crystal & space group & case & theory & result & measured \\
\hline
TiAg$_{2}$ & P6/mmm & - & PET-OMAD-S (machine-learned potential) & elastic stiffness constant C$_{44}$ 20.42 GPa; Poisson's ratio (Hill) 0.350; isotropic aggregate V$_{P}$ 4.399 km/s; aggregate shear-wave velocity V$_{S}$ 2.110 km/s; Debye temperature derived from elastic moduli 277.4 K & - \\
SrAlInSnO$_{6}$ & R3 & biaxially strained by +2% in the (11-20) plane & r2SCAN meta-GGA & lattice parameter along the a axis 5.380 Å; cell length c 18.07 Å; ρ 4.959 g/cm3; mean nearest-neighbour distance 2.042 Å; minimum first-shell coordination distance d$_{min}$ of In 2.101 Å; first-shell In bond distance (max.) 2.287 Å & - \\
Zr$_{6}$PdSi$_{2}$ & P-62m & - & r2SCAN meta-GGA & ρ 6.557 g/cm3; mean nearest-neighbour distance 2.798 Å; lattice parameter along the a axis 7.588 Å; cell length c 3.605 Å; mean distance d$_{avg}$ of the 6 nearest atoms from the Pd site 2.697 Å & - \\
α-TeO$_{2}$ & P4$_{1}$2$_{1}$2 & - & r2SCAN meta-GGA & computed bandgap 3.43 eV & band gap = 3.58 eV (powder, 295 K, diffuse reflectance) \\
Sc3AlO6 & P-3m1 & - & revM11 & computed bandgap 10.34 eV & - \\
Ga$_{3}$AlN$_{3}$Sb & Amm2 & - & r2SCAN meta-GGA & cell volume per atom 14.6 Å³/atom & - \\
SrPdPt$_{2}$O$_{6}$ & Cmmm & - & LDA (VWN) & electronic DOS in a window of about ±0.2 eV centered on the Fermi energy 0.157 states/eV per atom & - \\
Cd$_{5}$HgTe$_{6}$ & P31m & - & HSE06 hybrid DFT & harmonic mean of the directional hole effective masses 0.235 m_e & - \\